Simulation summary

* monoclinic La12AsPS10 (space group #12): MVS DOS within ~0.4 eV of EF 0.474 states/eV per atom
* LiYMo3O8 (space group P3m1), S substituting for O (next to 1 Li), 1 in 24: PBEsol DOS within ~0.4 eV of EF 0.007 states/eV per atom
* trigonal Co2NiGa3 (space group #164): PBEsol vt (polycrystal) 2.175 km/s, Debye temperature (elastic) 323.2 K
* MgMoO4 (space group P4/nbm): WC volume 10.7 Å3/atom; vs measured: MgMoO4 (C2/m): volume = 13.23 Å³/atom (293 K, diffraction)
* orthorhombic RuCuO4 (space group #30), neutral oxygen vacancy (next to 2 Cu and 1 Ru), 24-atom cell: r2SCAN mean outward NN displacement Δr around the defect 0.085 Å, largest atomic shift in the host crystal 0.160 Å
* triclinic FeCo4Ni7 (space group #2): HSE06 (remark: doubtful: it includes the strain energy of another functional's geometry) ΔEf -0.12 eV per atom
* Ba3SrO4 (space group Cmmm): r2SCAN+rVV10 hole effective mass (harmonic mean over directions) 0.956 m0
* monoclinic MgV2O2F6 (space group #5), neutral native fluorine interstitial, 33-atom cell, from the pure elements: r2SCAN ΔEf -2.57 eV
* rhombohedral TaMoN (space group #160): r2SCAN+SOC (remark: doubtful: it includes the strain energy of another functional's geometry) ΔEf -0.56 eV per atom
* trigonal Ta4TiRu7 (space group #156): PBEsol volume 15.4 Å3/atom
* Sr4Ta2PN5 (space group P1), close pair: HSE06 d_min(P–P) 3.785 Å
* SrMg2I6, bromine replacing iodine (next to 2 Mg and 1 Sr) in a sheet, 1 in 18: r2SCAN electron affinity 2.68 eV